Simulation summary

Q: What does PET-OMat-S (machine-learned potential) give for cubic Pt6FeMn (#225) (lattice parameters set to MnFeNi6 values)?
A: The compression modulus is 863 GPa.

Q: What does SevenNet-0 (machine-learned potential) give for NaCl-type rubidium chloride?
A: The compression modulus is 12 GPa.
In experiments on it, the bulk modulus is 15.9 GPa (single crystal, 298 K, from single-crystal elastic constants).

Q: What does PET-OMAD-S (machine-learned potential) give for hexagonal Ga2MgP2 (#194)?
A: The compression modulus is 70 GPa.

Task: estimate the SevenNet-l3i5 (machine-learned potential) result for alpha-chromium.
Answer: compression modulus 256 GPa
When it is measured, the bulk modulus is 152.3 GPa (bcc, 298 K, derived from single-crystal elastic constants).

Task: estimate the PET-OMat-S (machine-learned potential) result for trigonal ZrTaHfN3 (#156).
Answer: compression modulus 269 GPa

Task: estimate the PET-OMat-S (machine-learned potential) result for MnAs2O6 (P-31m).
Answer: compression modulus 130 GPa

Q: What does r2SCAN meta-GGA give for B3 magnesium oxide (lattice parameters set to ZnO values)?
A: The compression modulus is 128 GPa.
In the lab, unstrained MgO (cubic, Fm-3m) shows a bulk modulus of 160 GPa.

Q: What does revPBE give for diamond cubic tin?
A: The compression modulus is 34 GPa.
In experiments on it, the bulk modulus is 43 GPa (diamond cubic (alpha)).

Q: What does GFN1-xTB (tight binding) give for wurtzite indium arsenide?
A: The compression modulus is 53 GPa.
In experiments on InAs (F-43m), the bulk modulus is 59.1 GPa (300 K, average of literature values).

Task: estimate the SevenNet-l3i5 (machine-learned potential) result for hexagonal Ru3LaGeSi (#194).
Answer: compression modulus 183 GPa

Q: What does r2SCAN meta-GGA give for tetragonal Al8Pd4Th (#139)?
A: The compression modulus is 136 GPa.

Q: What does PET-MAD-S 1.6 (machine-learned potential) give for tetragonal Hg2B (#136)?
A: The compression modulus is 78 GPa.

Q: What does SevenNet-l3i5 (machine-learned potential) give for rhombohedral Ti2RuBiO6 (#146)?
A: The compression modulus is 151 GPa.

Q: What does DFT (PBEsol) give for orthorhombic InGaAsBi (#25)?
A: The compression modulus is 48 GPa.

Q: What does MACE-MPA-0+D3(BJ) (machine-learned potential) give for hexagonal scandium nitride (#194)?
A: The compression modulus is 177 GPa.
Experiment gives ScN (Fm-3m) a bulk modulus of 221 GPa (powder, synchrotron XRD in a diamond anvil cell to 53.9 GPa).

Task: estimate the DFT (PBEsol) result for cubic AlOsBa2Se6 (#225).
Answer: compression modulus 68 GPa